Task: estimate the PBEsol result for a MnCo₃(110) slab (P4/mmm, #123) (7.9 Å film).
Answer: computed band gap 0.00 eV

Task: estimate the optB88-vdW result for a 2D sheet of TaMoSe₄ (C2/m, #12) (2 layers).
Answer: density of states within about 0.2 eV of the Fermi level 0.600 states/eV per atom

Q: What does PET-MAD-S 1.6 (machine-learned potential) give for the neutral Te_Se defect (site 3 of 4) in Pb₄SnSe₄Te (Cm, #8) (30-atom cell, from the pure elements)?
A: The formation energy is 0.42 eV.

Q: What does PBE give for a TaGa₃(100) slab (I4/mmm, #139) (7.7 Å film)?
A: The mean distance to the nearest neighbour is 2.701 Å, the distance between the film's outermost nuclei is 6.211 Å and the shortest distance between two atoms is 2.639 Å.

Task: estimate the MS2 result for the I_S defect in a sheet of Ge₄SSe₃ (1 in 4).
Answer: computed widest gap near the Fermi level 0.277 eV and computed gap between filled and empty levels 0.000 eV

Q: What does PBEsol give for the neutral V_Si defect (next to 1 C) in Si₄CGe₃ (Amm2, #38) (32-atom cell, from the pure elements) (remark: doubtful)?
A: The formation energy is 1.22 eV.

Task: estimate the PBE+D3(BJ) result for a 2D sheet of Hf₃S₅Te (Cm, #8) (2 layers).
Answer: computed band gap 0.00 eV

Q: What does r²SCAN+D3(BJ)-ATM give for a Cu₂AlGaO₄(112̄0) slab (P3̄m1, #164) (4.4 Å film)?
A: The ionization energy is 4.64 eV.

Q: What does HSE06@PBE give for a thin film exposing the (101̄0) face of GaSb (about 11 Å thick, with P for the outermost Sb)?
A: The computed band gap is 0.92 eV.

Task: estimate the r2SCAN result for the neutral Hᵢ defect in AlBAsSb (R3m, #160) (28-atom cell, from the pure elements) (remark: doubtful: it includes the strain energy of another functional's geometry).
Answer: formation energy 0.82 eV

Q: What does PBEsol give for Sc₂AlGaN₄ (Cm, #8)?
A: The computed band gap is 0.96 eV.

Q: What does r²SCAN+rVV10 give for a Fe₃Co₂Ni(010) slab (Cmmm, #65) (11.7 Å film)?
A: The work function is 4.86 eV.

Q: What does r²SCAN+rVV10 give for a 2D sheet of HfVS₄ (P2/m, #10) (2 layers)?
A: The work function is 6.16 eV.

Experimentally, CoFe (wairauite, Pm-3m) has a density of 8.23 g/cm³ (calculated from X-ray cell).
Task: estimate the PBE result for CoFe (Amm2, #38).
Answer: lattice constant a 2.830 Å, lattice constant b 4.017 Å, lattice constant c 12.05 Å, density 8.350 g/cm³, mean distance to the nearest neighbour 2.436 Å and shortest distance between two atoms 2.428 Å

Task: estimate the r2SCAN result for a sheet of 1T-HfSe2 (P-3m1) (1 layer).
Answer: ionization energy 5.82 eV

Task: estimate the PBEsol result for SnSiGe₂ (R3m, #160).
Answer: lattice constant a 4.118 Å and lattice constant c 40.49 Å

Task: estimate the HSEsol result for the P_Si defect in Ge₇Si (P3m1, #156) (1 in 4).
Answer: computed gap between filled and empty levels 0.000 eV

Task: estimate the PBE result for a W₂AlN(101̄0) slab (P6₃/mmc, #194) (12.3 Å film).
Answer: surface energy 2.10 J/m2

Q: What does r²SCAN+rVV10 give for Ca₂FeO₃Cl (P4/nmm, #129)?
A: The net magnetic moment is 0.67 μB/atom.

In experiments on the (10-10) surface of ZnO (P63mc), the electron affinity is 4.6 eV ((10-10) face).
Q: What does PBE give for the (10-10) surface of wurtzite ZnO (P63mc) (5.7 Å film)?
A: The electron affinity is 4.49 eV.

Task: estimate the PBE+D3(BJ) result for an Al₂PAs(112̄0) slab (R3m, #160) (5.9 Å film) (remark: doubtful: it includes the strain energy of another functional's geometry).
Answer: surface energy 1.10 J/m2

Task: estimate the PBEsol result for Nb substituting for Ti in rutile TiO2 (P42/mnm) (1 in 8) (remark: doubtful).
Answer: net spin moment of the cell 0.202 μB and largest spin moment on one atom 0.029 μB

Task: estimate the PET-OMat-S (machine-learned potential) result for K₄I₃Cl (Im3̄m, #229).
Answer: Poisson's ratio (Hill average) 0.313, longitudinal speed of sound in a polycrystal 2.584 km/s, transverse speed of sound in a polycrystal 1.347 km/s and elastic Debye temperature 133.1 K

Task: estimate the PBE result for an orthorhombic NiGe(010) slab (7.0 Å film).
Answer: work function 4.53 eV